First-principles data

When A15 trimolybdenum silicide is calculated with GGA-PBEsol, the volume is 14.5 Å³/atom. As measured, it has a volume of 14.58 Å³/atom (diffraction).
We ran r²SCAN on Cd3Se2Te (space group P3m1) (+1% (0001) biaxial strain) and found that its volume is 31.2 Å³/atom.
When Pt2ZnSn (space group F-43m) is calculated with GGA-PBEsol, the volume is 16.3 Å³/atom.
We ran GGA-PBE on GeSi5N8 (space group Pm) (uniaxial [010] strain of -1%) and found that its volume is 10.9 Å³/atom.
When ScBa2TaO6 (space group Pmm2) is calculated with SevenNet-l3i5 (machine-learned potential), the volume is 14.5 Å³/atom.
When L10 NiFe (+1.5% (001) biaxial strain) is calculated with PET-OMat-S (machine-learned potential), the volume is 11.4 Å³/atom. Measurements on unstrained NiFe (P4/mmm) find a volume of 11.49 Å³/atom (diffraction).
When anhydrous beryllium sulfate (space group F-43m) is calculated with MACE-MPA-0 (machine-learned potential), the volume is 15.0 Å³/atom. Experimentally, BeSO4 (I-4) has a volume of 11.59 Å³/atom (diffraction).
We ran GGA-PBEsol on Fe3CoMn3 (space group Cm) (+0.5% (100) biaxial strain) (remark: doubtful) and found that its volume is 10.1 Å³/atom.
We ran GGA-PBEsol on CaMg2PBi (space group P3m1) and found that its volume is 25.1 Å³/atom.
When In2TeS (space group Ima2) (at 1 GPa) is calculated with SevenNet-0 (machine-learned potential), the volume is 29.6 Å³/atom.
We ran PBE+U on V2AlO5 (space group Cmcm) and found that its volume is 11.0 Å³/atom.
When diamond cubic Si (space group Fd-3m) is calculated with r²SCAN, the volume is 20.1 Å³/atom. Measurements on it find a volume of 20.02 Å³/atom (298 K, diffraction).
When CsCl-type IrAl is calculated with GGA-PBEsol, the volume is 13.4 Å³/atom.
When NaSbO3 (space group R3c) is calculated with GGA-PBEsol, the volume is 12.3 Å³/atom. In the lab, NaSbO3 (R-3) shows a volume of 12.92 Å³/atom (diffraction).
We ran SevenNet-0 (machine-learned potential) on cobalt monoaluminide (space group R-3m) (uniaxial [11-20] strain of +0.75%) and found that its volume is 12.8 Å³/atom.
We ran GFN1-xTB (tight binding) on CuAu-ordered Ga2PAs (space group P-4m2) and found that its volume is 23.2 Å³/atom.
When MoCr6Co (space group P-6m2) is calculated with GGA-PBEsol, the volume is 11.8 Å³/atom.
We ran GGA-PBEsol on PdNi5Al6 (space group C2/m) (+0.75% (010) biaxial strain) and found that its volume is 12.2 Å³/atom.
When EuCoPdAl9 (space group P-6m2) is calculated with GGA-PBEsol, the volume is 17.7 Å³/atom.
We ran GGA-PBE on AgIn (space group P4/mmm) and found that its volume is 21.3 Å³/atom.
When Ge4Sb3Br3 (space group P2_1/m) is calculated with rev-vdW-DF2, the volume is 29.1 Å³/atom.
When LaRu2P2 (space group I4/mmm) is calculated with CHGNet 0.3.0 (machine-learned potential), the volume is 17.9 Å³/atom.
We ran GGA-PBEsol on Si8CGe7 (space group Amm2) (uniaxial [100] strain of +1%) and found that its volume is 19.8 Å³/atom.
When WC-type niobium(III) nitride is calculated with revTPSS, the volume is 10.8 Å³/atom. In the lab, it shows a volume of 10.44 Å³/atom (diffraction).
We ran GGA-PBE on tantalum(V) oxide (space group Pmmn) (uniaxial [010] strain of +0.75%) and found that its volume is 14.2 Å³/atom. Experiment gives unstrained Ta2O5 (Pmmm) a volume of 12.73 Å³/atom (diffraction).
When ReSSe (space group P-1) (-2% (001) biaxial strain) is calculated with PET-OMat-S+D3(BJ) (machine-learned potential), the volume is 18.8 Å³/atom.
We ran r²SCAN on AuCu3-type lanthanum tristannide and found that its volume is 27.6 Å³/atom. In experiments on it, the volume is 27.17 Å³/atom (diffraction).
When EuSr3Ti4O12 (space group P4/mmm) is calculated with PBE+U, the volume is 12.3 Å³/atom.
We ran PET-MAD-S 1.6 (machine-learned potential) on MoGeSi (space group Cmcm) (+1% (010) biaxial strain) and found that its volume is 14.4 Å³/atom.
We ran SevenNet-l3i5 (machine-learned potential) on PdRu2Si3 (space group P4mm) and found that its volume is 13.8 Å³/atom.
When Fe5Co4Ni (space group Cmmm) is calculated with EAM (force field), the volume is 11.4 Å³/atom.
When BaAl4 (space group I4/mmm) (under 6 GPa pressure) is calculated with optB86b-vdW, the volume is 21.4 Å³/atom.